RbMn6As7O24 (P21/m): theory against experiment

Volume: calculated: r2SCAN+U 13.18 Å³/atom | expt.: 13.27 Å³/atom (293 K, diffraction)